Computed values

PBE run on Mn3Sb2Te2 [C2/m, monoclinic] finished: net magnetic moment μ = 0.00 Bohr magnetons per atom
HSE06 run on cesium lead tin iodide Cs2PbSnI6 [R3, rhombohedral] finished: computed lowest direct bandgap = 3.52 eV, ρ = 4.12 g cm⁻³, energy relative to the most stable decomposition products = 18 meV per atom [experimental value: CsPb0.5Sn0.5I3 (alloy, Pnma): band gap = 1.34 eV (film, optical absorption)]
r2SCAN+rVV10 run on CsHgI2Br [P4/mbm, tetragonal], spin polarisation off finished: computed bandgap = 0.49 eV
r²SCAN run on intermetallic Pd9Cu7 [Pm-3m, cubic] finished: volume = 13.5 Å³ per atom
PBE run on Rb2Gd3AsS4 [P63/mmc, hexagonal] finished: ρ = 5.01 g cm⁻³, energy relative to the most stable decomposition products = 27 meV per atom, cohesive energy = 4.56 eV atom⁻¹
PBE run on VFeB [P-62m] finished: ρ = 6.84 g cm⁻³, energy relative to the most stable decomposition products = -9 meV per atom, cohesive energy = 6.10 eV atom⁻¹, density of states at the Fermi energy = 0.73 per eV per atom
PBE run on ZrCo2Ge2 [I4/mmm] finished: volume = 14.7 Å³ per atom
r2SCAN+rVV10 run on HfZr3O6Te2 [P4mm] finished: ΔH_f = -3.09 eV atom⁻¹
r2SCAN+U run on FeB2O4 [R-3] finished: maximum on-site magnetic moment = 3.34 μB, net magnetization = 0.00 T, magnetic energy difference ΔE = E_other − E_FM (lowest-energy other order) = -11 meV per magnetic atom
r2SCAN+U run on silver nickel manganese oxide AgNiMn3O8 [R-3m, rhombohedral] finished: volume = 12.2 Å³ per atom
r2SCAN+rVV10 run on CdIn2S4 [I-4] finished: volume = 25.5 Å³ per atom [experimental value: CdIn2S4 (Fd-3m): volume = 22.48 Å³/atom (diffraction)]
r2SCAN+U run on manganese zirconium vanadium oxide MnZrV2O8 [I-4m2, tetragonal] finished: ΔH_f = -2.71 eV atom⁻¹